Calculated properties

[DFT (r2SCAN)] tetragonal CuHg2AlSe4 in I-4: bulk modulus K = 59 GPa
[Boltzmann equation in r²SCAN+U] NiV2O6 in P-1: κ_C/(κ_P + κ_C) at T = 300 K (r2SCAN+U phonon BTE) = 9.00 %, r2SCAN+U BTE mode-averaged phonon linewidth normalized by frequency at 300 K = 1.70 %
[DFT (r2SCAN)] monoclinic GdCuS2 in P2_1/c (remark: the magnetic order is undecided): net spin moment = 0.0 μB per atom
[HSE06+D3] tetragonal ZnIn2SnP4 in I-42m: calculated VBM–CBM gap = 1.7 eV
[DFT (r2SCAN)] Fe10GaB3 in Fm-3m: heat of formation = -0.1 eV/atom
[r²SCAN+U] triclinic ZnFe2V3O11 in P-1: maximum magnetic moment on an individual atom = 3.86 Bohr magnetons, net magnetization = 0.00 T, energetic preference for ferromagnetism over the lowest-lying alternative ordering = -6 meV per magnetic atom
[Boltzmann equation in PET-MAD, on a structure that the potential relaxed and DFT didn't] tetragonal BeSnP2 in I-42d, temperature: 300: direction-averaged lattice thermal conductivity at 300 K from the phonon BTE with a machine-learning interatomic potential = 33.25 W m-1 K-1, MLIP-BTE lattice thermal conductivity κ_L in the best-conducting direction at 300 K = 34.39 W m-1 K-1, κ_L along the lowest-κ direction at 300 K (MLIP, BTE) = 30.97 W m-1 K-1, lattice thermal conductivity anisotropy ratio κ_max/κ_min at 300 K (BTE, machine-learned potential) = 1.11, average lattice thermal conductivity without isotope scattering at 300 K from the Boltzmann transport equation with a machine-learned interatomic potential = 38.68 W m-1 K-1, mean ratio of phonon linewidth to phonon frequency at 300 K from the Boltzmann equation with MLIP force constants = 0.30 %
[hybrid DFT (HSE06)] monoclinic RuSb3O7 in C2: calculated minimum vertical gap between the valence and conduction bands = 1.01 eV
[hybrid DFT (HSE06)] monoclinic AgCd2GaSe4 in Cm: calculated minimum vertical gap between the valence and conduction bands = 0.67 eV; vs experiment: AgCd2GaSe4 (Pmn21): band gap 1.7 eV (293 K, optical absorption edge)
[Boltzmann equation in r²SCAN+U] WMoO4 in Cmmm: κ_C/(κ_P + κ_C) at T = 300 K (r2SCAN+U phonon BTE) = 0.56 %, r2SCAN+U average phonon linewidth-to-frequency ratio at 300 K = 0.9 %
[r²SCAN+U] T′-La438: MFP above which phonons contribute half of κ_L at 300 K from the Boltzmann transport equation with r²SCAN+U = 15.3 nm, four-phonon contribution to the total scattering rate of heat-carrying phonons at 300 K (BTE, r2SCAN+U) = 8.7 %, fraction of bulk lattice thermal conductivity retained at a grain size of 50 nm (300 K, r2SCAN+U) = 68.3 %
[ensemble Monte Carlo (on r²SCAN's valleys corrected by HSE06)] tetragonal MgCdSn2As4 in I-4: electron drift velocity reduction from E_peak to 2E_peak = 31 %, maximum of the electron velocity–field curve = 2.23 10⁷ cm/s, electric field to reach 90% of the maximum electron drift velocity = 3.3 kV/cm, longitudinal electron mobility (∥ E, Monte Carlo) = 8200 cm² V⁻¹ s⁻¹, field E_peak of maximum electron drift velocity = 4.7 kV/cm, electron v_avg from x = 0 to 50 nm under an applied field of 100 kV/cm = 5.59 10⁷ cm/s